Q: What does LDA give for BiNbO4 (bismuth orthoniobate) [Cmc21]?
A: The atomic volume is 13.2 Å3/atom.
In experiments on BiNbO4 (P-1), the volume is 13.55 Å³/atom (diffraction).